DFT results

[MACE-MPA-0+D3(BJ) (machine-learned potential)] AgGaSe₂ (P4₂/m, no. 84): mean atomic volume = 29 A^3/atom [measured: AgGaSe2 (I-42d): volume = 24.42 Å³/atom (diffraction)]
[r2SCAN meta-GGA] ordered Mg₀.₅Cd₀.₅Se (P-4m2, no. 115): ρ = 4.441 g/cm^3, mean nearest-neighbour distance = 2.605 Å, unit-cell parameter a = 4.277 Å, c-axis length = 12.04 Å, mean distance between the selenium site and the 4 closest atoms = 2.616 Å
[r2SCANh] RbBa₂TaO₅ (Immm, no. 71), under biaxial strain of -0.8% in the (010) plane: theoretical band-gap energy = 4.6 eV
[r2SCAN meta-GGA] MgCu₂SnS₄ (P-42m, no. 111) (remark: without LO-TO splitting): top zone-centre optical mode = 365 1/cm